crystal, space group, system, theory, remark, largest on-site spin moment [μB], measured
InMnI3, -, "(110) film, about 8 Å thick (on the ordered crystal's own axes), with Br for the outermost I", DFT-LDA, -, 4.192, -
monoclinic silver(I) carbonate, -, "Ru at the Ag position, 1 of 12 replaced", HSE12s, "doubtful: differences from other cells or methods may come from unequal k-meshes, smearings or other settings", 2.275, -
NiGeO₃(112̄0), R3̄, 7.4 Å thick film, HSE03, -, 1.743, -
MnNi₂Al₄, R3̄m, "Ag at the Ni position, 1 of 8 replaced", HSE06 hybrid DFT, -, 3.725, -
Ba₂CoB₂O₆(100), C2/m, 4.2 Å thick film, r2SCAN meta-GGA, not the ground state, 2.586, -
B1 lead sulphide, -, "Re at the Pb position, 1 of 16 replaced", r2SCAN meta-GGA, -, 2.699, -
gadolinium(III) oxide, Ia3̄, -, DFT (PBEsol), -, 6.854, -
vanadium trioxide, R3̄, -, HSE03, -, 1.729, "V2O3 (phase not stated): ordered moment 1.2 μB (for V, antiferromagnetic insulating phase)"
Ba3Cr2S6, R-3c, -, HLE16, not the ground state, 3.766, -
GdFeO3-type YTiO₃, -, -, r2SCAN+D3(BJ)-ATM, -, 0.713, "ordered moment 0.753 μB (for Ti, 2 K, neutron powder diffraction)"
Sr2Cu3O5, Cmmm, "Co substituting for Cu (site 1 of 2), 1 in 12", HSE06 hybrid DFT, -, 2.546, -
rhombohedral BFO, R3c, -, r2SCAN+rVV10, -, 3.874, "ordered moment 4.11 μB (rhombohedrally distorted perovskite, single crystal, for Fe)"